Calculated properties

We ran DFT-LDA on CoNi (P63/mmc) (on the lattice of CoCu) and found that its mean density of states in a window of roughly ±0.2 eV centred on E_F is 1.131 states/eV per atom, its average v_F is 3.092 10⁵ m/s, its spin polarization near E_F is -71.13 % and its highest spin moment of any atom is 1.703 μ_B. Experimentally, unstrained CoNi (alloy, Fm-3m) has an ordered moment of 1.8 μB (for Co, neutron diffuse scattering).

We ran PBEsol+D3(BJ) on BiSbS2 (P3m1) and found that its volume is 24.4 Å³ per atom.

We ran GFN1-xTB (tight binding) on NbMo₂WSe₈ (niobium molybdenum tungsten selenide) (#25) ((010) biaxial strain, ε = -0.75%) and found that its mean density of states in a window of roughly ±0.4 eV centred on E_F is 0.393 states/eV per atom, its E_strain is 0.968 meV/atom and its mean biaxial stress (tension positive) is -1.197 GPa.

We ran PET-OMat-S (machine-learned potential) on hexagonal Pd₂Si (under an applied pressure of 7.5 GPa) and found that its lowest ω_opt(Γ) (< 0 if imaginary) is 48.10 1/cm.

We ran MACE-MPA-0 (machine-learned potential) on ScGa₃O₆ (scandium gallium oxide) (#164) and found that its bulk modulus K is 174 GPa.

When Co₃PtTe₄ (cobalt platinum telluride) (#10) is calculated with DFT-LDA, the net magnetic moment μ is 0.00 Bohr magnetons per atom.

We ran DFT (PBE) on Lu₃ZrS₄ (lutetium zirconium sulfide) (#221) (remark: doubtful) and found that its mean density of states in a window of roughly ±0.2 eV centred on E_F is 0.585 states/eV per atom.

When HfTaO₄ (hafnium tantalum oxide) (#166) (-0.5% uniaxial strain parallel to [0001]) is calculated with DFT (PBE), the lattice constant a is 3.555 angstrom, the lattice parameter c is 17.56 angstrom, the density is 10.98 g/cm^3, the mean nearest-neighbor separation is 2.176 angstrom, the shortest Ta nearest-neighbour distance is 2.173 angstrom and the maximum distance from Ta to its first-shell neighbors is 2.175 angstrom.

When PbHgSeTe (R3m) is calculated with PW91, the mean density of states in a window of roughly ±0.2 eV centred on E_F is 0.256 states/eV per atom and the average v_F is 5.698 10⁵ m/s.

When Fe₃BiO₈ (iron bismuth oxide) (#166) is calculated with MACE-MPA-0 (machine-learned potential) (remark: doubtful: it relaxed to a cell whose proportions differ from the given one's by over 8%), the volume is 14.1 Å³ per atom.

We ran rigid-ion Morse (force field) on Ba₂SnTiO₆ (barium tin titanium oxide) (#123) (+1% uniaxial strain parallel to [100]) and found that its E_strain is 0.719 meV/atom and its uniaxial stress (+ tensile, − compressive) is 1.700 GPa.

When Pd5ZnSe (P4/mmm) (on the lattice of Pd5CdSe) is calculated with DFT (PBEsol), the mean density of states in a window of roughly ±0.2 eV centred on E_F is 0.277 states/eV per atom.